Computed values

lead metastannate (PbSnO<sub>3</sub>) (space group Amm2) by RPBE => theoretical E<sub>g</sub> 0.97 eV; vs experiment: PbSnO3 (Fd-3m): band gap = 2.8 eV (powder, UV-vis diffuse reflectance)
Ta<sub>3</sub>Co<sub>3</sub>Ge<sub>2</sub>Si (space group P-6) by DFT-PBEsol => density of states at the Fermi energy 0.752 states/eV per atom